orthorhombic LiC (No. 71) | GW (G₀W₀@PBE) | calculated band gap E_g 5.48 eV
orthorhombic CdCl2 (No. 58) | HSE06@PBE | calculated band gap E_g 4.02 eV [experimental value: CdCl2 (R-3m): band gap = 6.4 eV (single crystal, near-normal-incidence reflectance)]
trigonal ordered In0.125Ga0.875Se (No. 156), shear strain of +2.4% between the [1-100] and [0001] directions | PBE+D3 | calculated band gap E_g 0.81 eV
tetragonal MnO2 (No. 87), FM | PBE+U | calculated band gap E_g 1.38 eV [experimental value: MnO2 (α, I4/m): band gap = 1.3 eV]
orthorhombic ordered In0.25Ga0.25Al0.5N (No. 39) | DFT (PBEsol) | calculated band gap E_g 1.58 eV
MoSe2, nanosheet | revPBE | calculated band gap E_g 1.36 eV
Ga4InN5 (R-3m), -1% biaxial strain in the (0001) plane | HSEsol | calculated band gap E_g 1.77 eV [experimental value: Ga4InN5 (alloy, P63mc): band gap = 2.66 eV (film, 45 nm, band-edge photoluminescence peak)]
CdHgZn3Te5 (Cm) | HSE06@PBE | calculated band gap E_g 1.45 eV
trigonal Cd2AsCl (No. 156), -3.6% equibiaxial strain in (0001), other strain components zero | PBE0 | calculated band gap E_g 0.00 eV
tetragonal Pb2CdSn3Te6 (No. 123), uniaxial [110] strain of +0.5% | HSE06 hybrid DFT | calculated band gap E_g 0.00 eV
rhombohedral MgInAlO4 (No. 160) | PBE+D3(BJ) | calculated band gap E_g 2.53 eV
trigonal SnPtS2Se2 (No. 164) | SCAN | calculated band gap E_g 0.00 eV
MoSSe, nanosheet | HSE06 hybrid DFT | calculated band gap E_g 2.19 eV
trigonal Li2MnO2 (No. 164) | DFT (PBEsol) | calculated band gap E_g 0.97 eV
TiGeO4 (Cmmm), -0.5% biaxial strain in the (010) plane | GW (G₀W₀@PBE) | calculated band gap E_g 2.93 eV
CuPt-ordered Ga0.5Al0.5As (No. 160) | PBE0@PBE | calculated band gap E_g 2.22 eV